[r2SCAN+rVV10] YRh5 [P6/mmm, No. 191]: calculated bandgap = 0.00 eV [expt.: band gap = 0 eV (a metal, no gap)]
[HSE] CePH [P6_3/mmc, No. 194]: calculated bandgap = 0.83 eV
[r2SCAN+rVV10] AgBa2O2I [R-3m, No. 166]: calculated bandgap = 2.86 eV
[HSE] PbCu2O2 [C2/c, No. 15]: calculated bandgap = 1.59 eV [expt.: band gap = 1.7 eV (powder, optical measurement)]
[HSE] Ba2RhTaO6 [P-3m1, No. 164]: calculated bandgap = 4.08 eV
[r²SCAN] scheelite-type CaMoO4: calculated bandgap = 3.80 eV [expt.: band gap = 3.79 eV (tetragonal scheelite, powder, UV-vis diffuse reflectance)]
[r2SCAN+rVV10] LiRu2Al3 [Cmmm, No. 65]: calculated bandgap = 0.00 eV
[HSE] ordered TlI0.5Cl0.5 [P4/mmm, No. 123]: calculated bandgap = 2.33 eV
[r²SCAN] TlBiO2 [P2/c]: calculated bandgap = 1.62 eV
[r²SCAN] HoNiC2 [Amm2, No. 38] (remark: 4f levels left out): calculated bandgap = 0.00 eV
[r2SCAN+rVV10] GaThTe [P4/nmm, No. 129]: calculated bandgap = 0.00 eV
[HSE] KCu(OH)2 [P21/c]: calculated bandgap = 4.02 eV
[HSE] KHF2 [Pnnm, No. 58]: calculated bandgap = 9.06 eV
[DD-RSH-CAM with spin-orbit coupling] demicheleite-(Cl) (BiSCl) [Pnma]: calculated bandgap = 2.09 eV [expt.: band gap = 1.89 eV (experimental value quoted from Springer Materials)]
[r²SCAN] SrRh2 [P6_3/mmc, No. 194]: calculated bandgap = 0.00 eV [expt.: SrRh2 (Fd-3m): band gap = 0 eV (a metal, no gap)]
[HSE] BaPbOI2 [C2/m]: calculated bandgap = 3.47 eV
[GW (G0W0 from r2SCAN)] SrBeS2 [I-42d]: calculated bandgap = 4.38 eV
[r²SCAN] Ni5Al [P2/m, No. 10]: calculated bandgap = 0.00 eV
[HSE] Ag2S [P2_12_12_1, No. 19]: calculated bandgap = 0.11 eV [expt.: Ag2S (P21/c): band gap = 1.1 eV (approximate)]
[r²SCAN] Li6PoO2 [Fd-3m, No. 227]: calculated bandgap = 3.06 eV
[HSE] InZrF7 [P2_1, No. 4]: calculated bandgap = 7.44 eV
[HSE] TlBiOF2 [P4/nmm, No. 129]: calculated bandgap = 3.65 eV
[GGA-PBE] Nb3Rh [Pm-3n]: calculated bandgap = 0.00 eV [expt.: band gap = 0 eV (a metal, no gap)]
[HSE06+D3] Mg2GeSe4 [I-4, No. 82]: calculated bandgap = 2.71 eV [expt.: Mg2GeSe4 (orthorhombic, Pnma): band gap = 2.02 eV (single crystal)]
[HSE] alpha-Zn3P2 [P4_2/nmc, No. 137]: calculated bandgap = 1.22 eV [expt.: band gap = 1.5 eV (tetragonal, direct)]
[r²SCAN] Ca2MgH6 [Fm-3m, No. 225]: calculated bandgap = 1.87 eV
[DD-r2SCANH with spin-orbit coupling] LaYAl2O6 [Pmn2_1, No. 31]: calculated bandgap = 7.31 eV
[HSE] Ba2ThP2 [P-3m1, No. 164]: calculated bandgap = 0.00 eV
[r²SCAN] CaBiO2Br [I4mm]: calculated bandgap = 2.71 eV
[r2SCAN+rVV10] anti-CdCl2-type Cs2O: calculated bandgap = 1.58 eV [expt.: band gap = 2.0 eV (approximate)]
[r2SCAN+U] LaCoO3 [P2_1/m, No. 11]: calculated bandgap = 2.59 eV [expt.: LaCoO3 (perovskite, R-3c): band gap = 0.8 eV (approximate value)]
[r2SCAN+rVV10] NaAgBr2 [R-3m, No. 166]: calculated bandgap = 2.79 eV